Simulation summary

| Formula | Symmetry | System | Theory | Remark | Result | experiment |
|---|---|---|---|---|---|---|
| trigonal Ga1 N3 Sc2 | P-3m1, #164 | - | HSE | - | calculated band gap 1.92 eV | - |
| hexagonal Mo1 S1 Se1 | P-6m2, #187 | shear strain of +5.4% between the [1-100] and [11-20] directions | HSE06@PBE | - | calculated band gap 1.21 eV | Mo1 S1 Se1 (Janus 1H monolayer, P3m1): optical gap 1.75 eV (monolayer, 77 K, photoluminescence) |
| rhombohedral Ni3 Pt1 Sn4 | R3m, #160 | - | PET-OMat-S (machine-learned potential) | without LO-TO splitting | highest zone-center phonon frequency 203 cm⁻¹ | - |
| cubic Ba2BiTaO6 | - | ε_biax = +1.6% in the (001) plane, all other strains zero | optB88-vdW | - | calculated smallest direct gap 2.774 eV | Ba2BiTaO6 (R-3): band gap 3.2 eV (film, 40 nm, optical absorption) |
| tetragonal Ba2 O6 Pb1 Zr1 | P4/mmm, #123 | - | r²SCAN | - | density 7.261 g/cm³; mean distance to the nearest neighbour 2.278 Å; lattice constant a 5.995 Å; lattice constant c 4.258 Å; mean distance from the Zr site to its 6 nearest neighbours 2.096 Å | - |
| InAl2N3 | P3m1 | on the lattice of GaAl2N3 | MACE-MPA-0 (machine-learned potential) | - | shear modulus (Hill average) 65.67 GPa; Young's modulus (Hill average) 181.0 GPa; elastic constant C11 357.1 GPa; elastic constant C12 193.2 GPa; elastic constant C13 163.3 GPa; elastic constant C33 491.4 GPa | - |
| monoclinic Ag1 In1 O1 | C2/m, #12 | - | GGA-PBE | without LO-TO splitting | highest zone-center phonon frequency 493 cm⁻¹ | - |
| SnSi7Ge8 | Pm | - | PET-OMat-S (machine-learned potential) | without LO-TO splitting | highest zone-center phonon frequency 395 cm⁻¹ | - |
| cubic Al1 Ge2 O6 Ta1 | Fm-3m, #225 | - | PBEsol+U | - | calculated band gap 1.98 eV | - |
| orthorhombic ordered FeS0.25Te0.75 | Pmm2, #25 | - | PET-OMat-S (machine-learned potential) | doubtful: it relaxed to a cell whose proportions differ from the given one's by over 8% | volume 22.4 Å³ per atom | - |
| GeSnO4 | Cmmm | - | PET-MAD-S 1.6 (machine-learned potential) | - | bulk modulus 222 GPa | - |
| orthorhombic Ba1 Ca1 Hf2 O6 | Pmm2, #25 | - | r²SCAN | - | shear modulus (Hill average) 86.73 GPa; Young's modulus (Hill average) 220.0 GPa; Poisson's ratio (Hill average) 0.268; longitudinal speed of sound in a polycrystal 6.061 km/s; transverse speed of sound in a polycrystal 3.412 km/s | - |
| HfSi5C6 | P3m1 | - | GGA-PBEsol | - | density 4.853 g/cm³; mean distance to the nearest neighbour 1.910 Å; lattice constant a 3.138 Å; lattice constant c 15.69 Å; mean distance from the Hf site to its 4 nearest neighbours 2.098 Å | - |
| ZrSe3 | - | sheet, +0.8% biaxial strain in its plane | r²SCAN | - | electron affinity 4.93 eV | - |
| rock-salt germanium(II) sulfide | - | - | PET-OMAD-S (machine-learned potential) | - | volume 19.0 Å³ per atom | GeS (Pnma): volume 20.54 Å³/atom (diffraction) |
| rhombohedral ordered CoGe0.25Si0.75 | R3, #146 | - | LDA | - | volume 10.7 Å³ per atom | - |
| monoclinic Nb1 O7 Sc1 Y2 | Cm, #8 | -1.2% isotropic strain within the (010) plane | LDA | - | calculated band gap 4.07 eV | - |
| MgBiVO5 | P21/c | +1.6% biaxial strain in the (001) plane | PET-OMat-S (machine-learned potential) | - | energy relative to the unstrained cell 2.888 meV/atom; mean in-plane stress, positive in tension 1.954 GPa | - |
| tetragonal cadmium monoantimonide | P4/mmm, #123 | lattice fixed to that of InSb | optB88-vdW | - | density of states within about 0.2 eV of the Fermi level 0.489 states/eV per atom | - |
| MnP-type palladium monosilicide | - | +3% isotropic strain within the (010) plane | GGA-PBEsol | - | volume 14.6 Å³ per atom | unstrained PdSi (Pnma): volume 14.65 Å³/atom (diffraction) |
| tetragonal Co1 Mn1 Pb2 Y2 | P-4m2, #115 | - | MACE-MPA-0 (machine-learned potential) | - | elastic constant C44 17.56 GPa | - |
| tetragonal Hf2 N2 O1 Ti1 | I4/mmm, #139 | - | GGA-PBE | - | density of states within about 0.2 eV of the Fermi level 0.476 states/eV per atom | - |
| matlockite-type SrFCl | P4/nmm, #129 | - | GW (G₀W₀@PBE) | - | calculated band gap 8.74 eV | - |
| FeCo2Pd | Pmmm | - | GGA-PBEsol | - | net magnetic moment 1.58 μB per atom | - |
| monoclinic C2 N2 Nb1 Ti5 | C2, #5 | - | GGA-PBEsol | - | density of states within about 0.2 eV of the Fermi level 0.601 states/eV per atom | - |
| orthorhombic Al3 Co1 Cu1 Ni1 | Cmcm, #63 | at p = 3 GPa | PET-OMAD-S (machine-learned potential) | - | volume 11.9 Å³ per atom | - |
| Ti2NbN3 | I4/mmm | - | LAK | - | density of states within about 0.2 eV of the Fermi level 0.440 states/eV per atom | - |
| orthorhombic Hf1 O4 Sn1 | Cmmm, #65 | - | LDA | without LO-TO splitting | highest zone-center phonon frequency 781 cm⁻¹ | - |
| rorisite (CaFCl) | P4/nmm, #129 | +2.4% isotropic strain within the (100) plane | r²SCAN | - | calculated smallest direct gap 6.284 eV | - |
| trigonal C3 Ge3 Pb2 Si4 | P3m1, #156 | - | GGA-PBE | doubtful: it includes the strain energy of another functional's geometry | formation energy 0.56 eV per atom | - |
| BaNiO3-type barium zirconium selenide | - | - | PET-OMat-S (machine-learned potential) | - | volume 29.0 Å³ per atom | - |
| GaAl3As4 | Pm | - | GFN1-xTB (tight binding) | - | volume 22.2 Å³ per atom | - |